DFT results

[AM05] cadmium telluride (P6₃/mmc, hexagonal), under an applied pressure of 4 GPa: volume = 31.1 Å³ per atom [experiment: CdTe (F-43m) at ambient pressure: volume 34.01 Å³/atom (diffraction)]